HSE gives RbLiWO4(100) (space group #82) (t_film = 8.6 Å) an E_vac − E_VBM of 7.95 eV.
r²SCAN predicts that PuRh3 (space group #166) (remark: doubtful: a missing or small moment may come from starting with too little spin, or none) has an average volume per atom of 15.6 Å³/atom. In experiments on PuRh3 (Pm-3m), the volume is 16.51 Å³/atom (diffraction).
LDA gives nickel-site indium (In_Ni) in Rb2CdNiF6 (space group #225) (substitution level 1/4) (remark: not the ground state) a net spin magnetization integrated over the cell of 5.098 μ_B and a maximum atom-resolved spin moment of 1.502 μ_B.
vdW-DF3-opt1 predicts that Zr3IrRh2Zn3 (space group P-62m) has a calculated bandgap of 0.00 eV.
GGA-PBEsol gives trirutile Ta2VO6(100) (t_film = 9.5 Å) (remark: not the ground state) a net spin moment of 0.28 Bohr magnetons per atom.
r²SCANh gives bromine-site tellurium (Te_Br) in Cs2HfBrI5 (space group #107) (substitution level 1/4) a calculated largest eigenvalue gap in the neighborhood of the Fermi level of 1.543 eV, a calculated energy gap between occupied and unoccupied states of 0.969 eV, a net spin magnetization integrated over the cell of 1 μ_B and a maximum atom-resolved spin moment of 0.548 μ_B.
GGA-PBEsol predicts that the (100) surface of HfTiNb2Ge2 (space group I4mm) (7.6 Å film) has a work function Φ of 4.12 eV.
LAK predicts that CaCr2O6 (space group C2/m) (remark: doubtful: it includes the strain energy of another functional's geometry) has an E_f of -2.27 eV/atom.
r²SCAN+rVV10 predicts that Cs6AlSb3(010) (space group #11) (t_film = 6.4 Å) has an E_vac − E_VBM of 1.78 eV.
SevenNet-0 (machine-learned potential) gives Bi4SeTe5(010) (space group #12) (t_film = 6.5 Å) a surface energy γ of 0.28 J m-2.
HSE12s predicts that YSc2N (space group #166) has an average DOS within approximately ±0.4 eV of the Fermi level of 0.865 states/eV per atom.
PET-OMat-S (machine-learned potential) gives Ni6Zn2Ge (space group #189) an average volume per atom of 11.7 Å³/atom.
BLYP predicts that post-perovskite calcium iridate(110) (t_film = 6.0 Å) (remark: doubtful) has a net spin moment of 0.00 Bohr magnetons per atom.
r²SCAN gives Lu5Sn3O (space group #69) an average DOS within approximately ±0.4 eV of the Fermi level of 0.536 states/eV per atom.
r²SCAN predicts that BaMgCuAs2(100) (space group #119) (t_film = 4.2 Å) has an average DOS within approximately ±0.2 eV of the Fermi level of 0.637 states/eV per atom.
r²SCAN gives ScInMnMoO6 (space group #146) an E_f of -2.38 eV/atom.
PBEsol+DMFT gives MnIr2Al4(0001) (space group #166) (t_film = 6.7 Å) a largest lasting magnetic moment of any d shell in the paramagnetic regime of 3.163 μ_B and a max. d-shell μ_inst of 3.368 μ_B.
GGA-PBEsol predicts that NaBaHgBi(110) (space group #216) (t_film = 11.3 Å) has a calculated bandgap of 0.70 eV.
GGA-PBEsol gives the (100) surface of ScSbTe (space group I4/mmm) (8.3 Å film) a surface energy γ of 0.65 J m-2.
r²SCAN predicts that the (010) surface of InGa2As2Sb (space group Cm) (6.3 Å film) has a surface energy γ of 0.62 J m-2.
r²SCAN gives ScHf3Al8 (space group #156) a cell parameter a of 5.245 angstrom and a c-axis length of 8.700 angstrom.
HSE gives Y6Ru5Ag(001) (space group #71) (t_film = 14.3 Å) (remark: doubtful: it includes the strain energy of another functional's geometry) a surface energy γ of 1.78 J m-2.
PET-OMat-S (machine-learned potential) gives strontium-site sodium (Na_Sr) in Sr2Zn4AlSn3 (space group #115) (substitution level 1/8) an energy of substitution of 1.38 eV.
MACE-MPA-0 (machine-learned potential) gives Ba4AsSe2(110) (space group #63) (t_film = 8.7 Å) a surface energy γ of 0.33 J m-2.